{"compound": "K2Sr(O2)2", "space_group": "Ibam", "method": "r2SCAN", "volume per atom [Å^3/atom]": 16.7}
{"compound": "Ni3Sn-type ZrNi3", "method": "r2SCAN", "ρ [g cm⁻³]": 8.65, "formation energy with respect to competing phases [meV atom⁻¹]": -32, "cohesive energy of the solid [eV atom⁻¹]": 5.35, "Fermi-level density of states [per eV per atom]": 0.33, "expt.": "density 8.3 g/cm³"}
{"compound": "YBeGa", "space_group": "P-6m2", "system": "NSP calculation", "method": "r2SCAN", "E_f [eV atom⁻¹]": -0.48}
{"compound": "KSbF6", "space_group": "Ccce", "method": "r2SCAN", "E_f [eV atom⁻¹]": -2.77}
{"compound": "A15 Nb3Al", "method": "PBE", "compression modulus [GPa]": 161, "expt.": "bulk modulus 177 GPa (powder)"}
{"compound": "CsAgCl2", "space_group": "Cmcm", "method": "r2SCAN", "shear modulus [GPa]": 8, "E [GPa]": 21}
{"compound": "Cs2MgBrCl3", "space_group": "Pnma", "method": "an optimally tuned hybrid (PBE-based, with a spin-orbit correction)", "calculated difference between the minimum direct gap and the fundamental gap with the optimally tuned hybrid functional [eV]": 0.00}
{"compound": "LiAlO2", "space_group": "P41212", "method": "r2SCAN", "compression modulus [GPa]": 101}
{"compound": "Rb3NiO4", "space_group": "I-42m", "method": "r2SCAN", "ρ [g cm⁻³]": 3.76, "cohesive energy of the solid [eV atom⁻¹]": 3.38}
{"compound": "Sc4IrPt6Ga6", "space_group": "Im-3m", "method": "r2SCAN", "ρ [g cm⁻³]": 11.73, "formation energy with respect to competing phases [meV atom⁻¹]": -10, "cohesive energy of the solid [eV atom⁻¹]": 5.44, "Fermi-level density of states [per eV per atom]": 0.47}
{"compound": "AlOCl", "space_group": "Pmmn", "method": "r2SCAN", "calculated smallest direct bandgap minus fundamental bandgap of an isolated layer [eV]": 0.28, "ionisation energy of a free-standing layer [eV]": 8.23, "vacuum level difference across the freestanding monolayer [eV]": 0.00, "calculated Eg(monolayer) − Eg(bulk) [eV]": 0.23, "net magnetic moment per unit area of a freestanding monolayer [μB per nm²]": 0}
{"compound": "vacancy-ordered double perovskite Cs2HfBr6", "space_group": "Fm-3m", "method": "r2SCAN+rVV10", "net magnetic moment μ [μ_B/atom]": 0.00}
{"compound": "BaCoSiO4", "space_group": "Cc", "method": "PBEsol", "E_f [eV atom⁻¹]": -2.32}
{"compound": "LiCr(CO3)2", "space_group": "R-3", "method": "r2SCAN", "compression modulus [GPa]": 85}
{"compound": "Rb2AlF5", "space_group": "P4/mmm", "method": "PBE", "volume per atom [Å^3/atom]": 19.1}
{"compound": "La2Cu2O5", "space_group": "I41/amd", "method": "r2SCAN", "largest altermagnetic band splitting [eV]": 0.14, "mean altermagnetic spin-splitting energy ⟨ΔE⟩ [eV]": 0.027, "energy of the lowest non-altermagnetic order relative to the lowest altermagnetic order [meV per magnetic atom]": 13.0}
{"compound": "Hf3N3SeCl", "space_group": "R3m", "method": "r2SCAN+rVV10", "E_f [eV atom⁻¹]": -2.04}
{"compound": "LaPtBe12", "space_group": "Fm-3c", "method": "r2SCAN+rVV10", "E_f [eV atom⁻¹]": -0.15}
{"compound": "ReP", "space_group": "P2_13", "method": "PBE", "compression modulus [GPa]": 195}
{"compound": "Sb2Te2S", "space_group": "P-3m1", "method": "r2SCAN+D4", "ρ [g cm⁻³]": 5.79, "formation energy with respect to competing phases [meV atom⁻¹]": 4}
{"compound": "URe2Si2", "space_group": "I4/mmm", "method": "r2SCAN", "ρ [g cm⁻³]": 13.00, "formation energy with respect to competing phases [meV atom⁻¹]": 62, "cohesive energy of the solid [eV atom⁻¹]": 6.39, "Fermi-level density of states [per eV per atom]": 0.79}
{"compound": "GdCoAl", "space_group": "R-3m", "method": "r2SCAN", "volume per atom [Å^3/atom]": 18.1}
{"compound": "ThBi2", "space_group": "P4/nmm", "method": "r2SCAN+rVV10", "shear modulus [GPa]": 32, "E [GPa]": 84}
{"compound": "RuO2F", "space_group": "C2/c", "method": "r2SCAN", "E_f [eV atom⁻¹]": -1.23}
{"compound": "CdCrF4", "space_group": "P21/c", "method": "r2SCAN+U", "volume per atom [Å^3/atom]": 14.1}
{"compound": "RhBe2", "space_group": "P-62m", "method": "r2SCAN", "volume per atom [Å^3/atom]": 10.4}
{"compound": "BaPtS", "space_group": "P2_13", "method": "HSE06", "calculated energy band gap [eV]": 1.11}
{"compound": "TlAuF6", "space_group": "R-3m", "method": "HSE06", "calculated lowest direct bandgap [eV]": 2.32}
{"compound": "U3B2C", "space_group": "P3m1", "method": "r2SCAN", "net magnetic moment μ [μ_B/atom]": 0.00}
{"compound": "Bi2AuO2I3", "space_group": "P4/nmm", "method": "r2SCAN+rVV10", "net magnetic moment μ [μ_B/atom]": 0.00}
{"compound": "Fe3Pb", "space_group": "Pm-3m", "method": "r2SCAN", "ρ [g cm⁻³]": 10.47, "formation energy with respect to competing phases [meV atom⁻¹]": 363, "cohesive energy of the solid [eV atom⁻¹]": 3.84, "Fermi-level density of states [per eV per atom]": 0.47}
{"compound": "Sc3SeBr7", "space_group": "P3m1", "method": "HSE06", "calculated energy band gap [eV]": 3.44}